With r2SCAN+U, we obtain for LuVO3 (Pnma) a volume of 11 Å³ per atom. Calculations on ZnBe<sub>2</sub>Te<sub>3</sub> (No. 9) with DFT-r2SCAN yield a volume of 24 Å³ per atom. Calculations on gadolinium scandate (GdScO<sub>3</sub>) (No. 62) with DFT-r2SCAN yield a volume of 13 Å³ per atom. Experimentally, it has a volume of 12.47 Å³/atom (diffraction). Calculations on HfCo2Si2 (I4/mmm) with DFT-r2SCAN yield a volume of 13 Å³ per atom. With DFT-r2SCAN, we obtain for rhombohedral bismuth (No. 166) a volume of 37 Å³ per atom. When Bi (R-3m) is measured, the volume is 35.07 Å³/atom (78 K, diffraction). Calculations on Bi2SeS2 (Pnma) with rev-vdW-DF2 yield a volume of 27 Å³ per atom. Calculations on Mn3O4 (Pbcm) with DFT-r2SCAN yield a volume of 10 Å³ per atom. Experimentally, Mn3O4 (I41/amd) has a volume of 11.22 Å³/atom (diffraction). With r2SCAN+rVV10, we obtain for Hg<sub>3</sub>In<sub>2</sub>Te<sub>6</sub> (No. 5) a volume of 35 Å³ per atom. With DFT-r2SCAN, we obtain for YFe8In4 (I4/mmm) a volume of 16 Å³ per atom. Calculations on KLi<sub>2</sub>As (No. 59) with DFT-r2SCAN yield a volume of 23 Å³ per atom. With DFT-r2SCAN, we obtain for SrAg<sub>3</sub>As<sub>2</sub> (No. 12) a volume of 22 Å³ per atom. With r2SCANh, we obtain for AgFeF5 (C2/c) a volume of 14 Å³ per atom. Calculations on TaFeB (No. 189) with DFT-r2SCAN yield a volume of 11 Å³ per atom. With r2SCAN+rVV10, we obtain for PdPS (Pbcn) a volume of 18 Å³ per atom. With DFT-r2SCAN, we obtain for Co13Ni2 (P-1) a volume of 11 Å³ per atom. With r2SCAN+rVV10, we obtain for NaCeSe<sub>2</sub> (No. 166) a volume of 27 Å³ per atom.